DFT results

Compound	Space group	Case	Method	Remark	Result	experiment
Mg5ZnSSe5	#146	-	PET-OMAD-S (machine-learned potential)	-	lowest Γ-point phonon frequency excluding acoustic modes (imaginary reported as negative) 52.47 cm-1	-
Sn4GeTe5	I4	+1% biaxial strain in the (001) plane	DFT-r2SCAN	-	computed smallest direct gap 0.684 eV	-
Ni3In	#139	-	DFT-HSE06	doubtful: it includes the strain energy of another functional's geometry	formation energy per atom -0.03 eV/atom	Ni3In (P63/mmc): formation enthalpy -47.1 kJ/mol (at 298 K)
C23H6F10O2S2	#2	pressure: 2 GPa	PET-MAD-S 1.6+D3(BJ) (machine-learned potential)	-	mean atomic volume 10.2 Å^3/atom	C23H6F10O2S2 (P-1) at ambient pressure: volume 12.06 Å³/atom (293 K, diffraction)
Ni	Im-3m	-	r2SCAN+rVV10	-	net spin moment 0.61 μB per atom	Ni (bcc, Im-3m): saturation moment per atom 0.52 μB (film, grown on GaAs(100), thickness up to 3.5 nm)
Sn3Si6C	#44	-0.5% equibiaxial strain in (001)	DFT-r2SCAN	-	mean atomic volume 21.6 Å^3/atom	-
Pt5NiSb	#123	-	DFT-PBEsol	doubtful	E_MAE (easy axis > 0) -0.206 meV/atom; uniaxial magnetocrystalline anisotropy constant K_u (positive for easy axis) -2.042 MJ/m³	-
wurtzite magnesium sulphide	#186	-	PET-OMat-S (machine-learned potential)	-	Voigt–Reuss–Hill shear modulus 17.74 GPa; Hill Young's modulus E_H 48.05 GPa; stiffness matrix element C11 80.34 GPa; stiffness matrix element C12 45.26 GPa; stiffness matrix element C13 42.60 GPa; stiffness matrix element C33 73.76 GPa	-
TaMnPd6	#123	pressure: 15 GPa	DFT-r2SCAN	-	DOS within ~0.2 eV of E_F 0.279 states/eV per atom; spin polarisation near the Fermi level 19.86 %; largest atomic spin magnetic moment 4.262 μB; orbital moment of the most magnetic element 0.011 μB	-
C10H18	#14	pressure: 1.5 GPa	r2SCAN+D3(BJ)	-	mean atomic volume 6.6 Å^3/atom	C10H18 (P21/c) at ambient pressure: volume 7.68 Å³/atom (100 K, diffraction)
HfTi2Pt4Sb4	#5	-	DFT-HSE06	-	energy difference ΔE with respect to the I-42m ordered configuration -4.053 meV/atom	-
Na2Ga2S3Se	R3m	-	DFT (LDA)	-	DOS within ~0.2 eV of E_F 0.680 states/eV per atom	-